Calculated properties

zinc-blende cadmium sulfide, ε_biax = +3% in the (001) plane | DFT-PBE | cell volume per atom 26.4 Å^3/atom; vs lab value: unstrained CdS (F-43m): volume = 24.81 Å³/atom (diffraction)
kotulskite (PdTe) (P63/mmc) | DFT-PBE | cell volume per atom 22.6 Å^3/atom; vs lab value: volume = 21.17 Å³/atom (diffraction)
tetragonal ordered HgS0.4Se0.4Te0.2 (I-4m2, No. 119) | DFT-PBEsol | cell volume per atom 28.6 Å^3/atom
Mg6AuAg (I4/mmm) | DFT-PBEsol | cell volume per atom 19.1 Å^3/atom